Calculated properties

At the GFN1-xTB (tight binding) level, InGa₂Al₂As₅ in I4̄m2 shows a lowest optical-branch frequency at the BZ center (negative for an imaginary mode) of 28.08 cm^-1.
At the r2SCAN level, Fr2CdTe2 in Ibam shows a lowest optical-branch frequency at the BZ center (negative for an imaginary mode) of 30.49 cm^-1, a mean clamped-ion dielectric constant of 4.484 and a static refractive index n(0) averaged over directions of 2.118.
According to LDA, LaIr₂B₂N in I4/mmm has a lowest optical-branch frequency at the BZ center (negative for an imaginary mode) of 107.1 cm^-1.
According to PBEsol, L12 TaIr3 in Pm-3m (at 8 GPa) has a lowest optical-branch frequency at the BZ center (negative for an imaginary mode) of 139.1 cm^-1.
According to HSE06, V₆PtNi in Pm3̄ has a lowest optical-branch frequency at the BZ center (negative for an imaginary mode) of 104.8 cm^-1.
At the PBEsol level, Cd₅S₂Se₂Te in Imm2 shows a lowest optical-branch frequency at the BZ center (negative for an imaginary mode) of 29.23 cm^-1, an isotropic average of the lattice thermal conductivity tensor at room temperature of 4.117 W/(m K) and an isotropic average of the lattice thermal conductivity tensor at room temperature in the absence of isotopic disorder of 4.180 W/(m K).
According to r2SCAN, VFeF₆ in R3̄ (under biaxial strain of +1% in the (0001) plane) has a lowest optical-branch frequency at the BZ center (negative for an imaginary mode) of 110.8 cm^-1.
At the PBEsol level, Co₂SbAsS₂ in P2₁ (+1% strain applied along the [001] axis) shows a lowest optical-branch frequency at the BZ center (negative for an imaginary mode) of 122.8 cm^-1.
According to SevenNet-0 (machine-learned potential), LuPd4In in F-43m (on the lattice of LuCu4In) has a lowest optical-branch frequency at the BZ center (negative for an imaginary mode) of -78.01 cm^-1.
According to PET-OMat-S (machine-learned potential), Cs2AuGaH6 in Cm (remark: doubtful: it relaxed to a cell whose proportions differ from the given one's by over 8%) has a lowest optical-branch frequency at the BZ center (negative for an imaginary mode) of 29.70 cm^-1.
At the LDA+SOC level, HgF in I4/mmm (pressurized to 4 GPa) shows a lowest optical-branch frequency at the BZ center (negative for an imaginary mode) of 45.90 cm^-1.
At the PBEsol level, GaAlN₂ in R3m (under biaxial strain of -1% in the (101̄0) plane) shows a lowest optical-branch frequency at the BZ center (negative for an imaginary mode) of 111.1 cm^-1, a mean clamped-ion dielectric constant of 5.182 and a static refractive index n(0) averaged over directions of 2.276. Experimentally, Al0.5Ga0.5N (alloy, P63mc) has an electronic permittivity of 4.4 (film, in the basal plane, infrared ellipsometry).
According to HSE06, BaMgC₂O₆ in R3̄ has a lowest optical-branch frequency at the BZ center (negative for an imaginary mode) of 45.27 cm^-1.
According to HSE06, FePtCu₂ in P4mm has a lowest optical-branch frequency at the BZ center (negative for an imaginary mode) of 91.72 cm^-1.
According to PBEsol, Sc₂InAl₃N₆ in P3̄m1 has a lowest optical-branch frequency at the BZ center (negative for an imaginary mode) of 93.92 cm^-1, a mean clamped-ion dielectric constant of 7.788, an isotropic average of the lattice thermal conductivity tensor at room temperature of 12.94 W/(m K), a κ_L perpendicular to c at room temperature of 14.28 W/(m K), a phonon thermal conductivity along the c-axis at room temperature of 10.28 W/(m K) and an isotropic average of the lattice thermal conductivity tensor at room temperature in the absence of isotopic disorder of 12.95 W/(m K).
At the r2SCAN level, Mg₂Y₃Sc in P4/mmm shows a lowest optical-branch frequency at the BZ center (negative for an imaginary mode) of 73.91 cm^-1.
At the PBEsol level, Mn₄Pd₄Ge in I4/mmm (constrained to the Ag₄Pd₄Ge lattice) shows a lowest optical-branch frequency at the BZ center (negative for an imaginary mode) of 84.91 cm^-1.
At the PET-OMat-S (machine-learned potential) level, Sr₃CuAg₂As₃ in R32 (pressurized to 6 GPa) shows a lowest optical-branch frequency at the BZ center (negative for an imaginary mode) of 56.14 cm^-1.
At the r2SCAN level, BaCrF₆ in R3̄m (under biaxial strain of -1% in the (0001) plane) (remark: doubtful: the run may have ended in a false, metastable or unconverged electronic or spin state) shows a lowest optical-branch frequency at the BZ center (negative for an imaginary mode) of -647.0 cm^-1.
According to r2SCAN, KNaMg₂Sn₄O₁₀F₂ in C2/m has a lowest optical-branch frequency at the BZ center (negative for an imaginary mode) of 36.77 cm^-1.
According to r2SCAN, Cu₄SiGeS₆ in Cm (constrained to the Cu₄SiGeSe₆ lattice) has a lowest optical-branch frequency at the BZ center (negative for an imaginary mode) of 23.53 cm^-1.
According to r2SCAN, V₂MoO₈ in Cmm2 (+2% (001) biaxial strain, out-of-plane dimension fixed) has a lowest optical-branch frequency at the BZ center (negative for an imaginary mode) of -189.9 cm^-1, a mean clamped-ion dielectric constant of 5.759 and a static refractive index n(0) averaged over directions of 2.400.
At the r2SCAN level, Ta₂Mo₃ in R3̄m (constrained to the V₂Mo₃ lattice) shows a lowest optical-branch frequency at the BZ center (negative for an imaginary mode) of 185.0 cm^-1.
According to r2SCAN, BeO₂ in Pa3̄ (+2% (001) biaxial strain, out-of-plane dimension fixed) has a lowest optical-branch frequency at the BZ center (negative for an imaginary mode) of 246.4 cm^-1, a mean clamped-ion dielectric constant of 3.511 and a static refractive index n(0) averaged over directions of 1.874.